Computed values

monoclinic wolframite ScNbO4; AK13; calculated smallest direct gap 3.813 eV [measured: band gap = 4.8 eV (monoclinic wolframite-type, powder, UV-vis diffuse reflectance)]
tetragonal NaLiTeO4 in I-4, +0.8% strain applied along the [110] axis; DFT (r2SCAN); calculated smallest direct gap 3.732 eV
Cs3Li3P2 in R-3m, on the lattice of Cs3Li3As2; GW (G₀W₀@PBEsol); calculated smallest direct gap 2.316 eV
tetragonal ordered Mg0.25Zn0.75O in P-4m2, under biaxial strain of +2% in the (001) plane; hybrid DFT (HSE06); calculated smallest direct gap 2.884 eV [measured: Mg0.25Zn0.75O (alloy, P63mc): band gap = 3.83 eV (film, optical absorption)]